Crystal	Symmetry	Case	Method	Volume [Å³/atom]	experimental value
Ag1 La2 O4	#139	-	DFT-r2SCAN	15	-
LuBiB2O6	P21/c	-	DFT-r2SCAN	11	-
B4 Ca1 Re1	#65	-	DFT-r2SCAN	10	-
NaGdW2O8	I-4	-	r²SCAN+U	13	-
Ga3 Ge4 Pt3	#229	nonmagnetic calculation	r²SCAN+rVV10	17	-
Eu1 Hg3	#194	-	DFT-r2SCAN	26	-
Sc2Sn3I8Br4	P-1	-	r²SCAN+rVV10	38	-
Fe1 H5 Li2	#63	-	DFT-PBE	7	-
Bi1 O4 Pb1	#149	-	DFT-r2SCAN	15	-
Fe1 Si3 U4	#8	-	DFT-r2SCAN	18	-
Ba4 Bi1 Br5	#10	-	r²SCAN+rVV10	40	-
Ba2 Cr1 O6 U1	#225	-	DFT-r2SCAN	14	-
aluminium orthoborate	#12	-	DFT-r2SCAN	8	AlBO3 (R-3c): volume 7.91 Å³/atom (diffraction)
As3 K1 Pd1	#63	-	HSEsol	33	-
Al3 Ni2 Y1	#191	-	DFT-PBE	16	-
tetragonal LuLF	-	-	r²SCAN+rVV10	11	-
Li3 Ni5 O8	#166	-	r²SCAN+U	9	-
zinc telluride	#181	-	DFT-PBE	27	ZnTe (F-43m): volume 28.22 Å³/atom (diffraction)
SrSiAs2	I-42d	-	r²SCAN+rVV10	25	-
Cd1 Fe2 N4 Si1	#31	-	DFT-r2SCAN	12	-
Cd1 Cs2 F4	#139	-	DFT-r2SCAN	21	-
Cl6 Li3 Mo1	#8	-	DFT-r2SCAN	21	-
GdMg4	R-3m	-	DFT-PBE	25	-
L12 CoNi3	Pm-3m	-	DFT-r2SCAN	11	-
CaO	Pm-3m	-	r²SCAN0	12	CaO (Fm-3m): volume 13.92 Å³/atom (300 K, diffraction)
vanadia	#80	nonmagnetic calculation	r²SCAN+U	23	V2O5 (Pmmn): volume 12.65 Å³/atom (diffraction)
Li1 Nd1 O2	#14	-	DFT-r2SCAN	12	-
Au2 K1	#227	-	DFT-PBE	23	Au2 K1 (P63/mmc): volume 22.34 Å³/atom (diffraction)
H3 Li6 N1	#223	-	DFT-PBE	12	-
O15 Sr3 Ta5	#123	-	DFT-r2SCAN	14	-
Co1 Mn1 Se2	#160	-	DFT-r2SCAN	23	-
Bi2 Mg1 Mn1 O6	#146	-	r²SCAN+U	12	-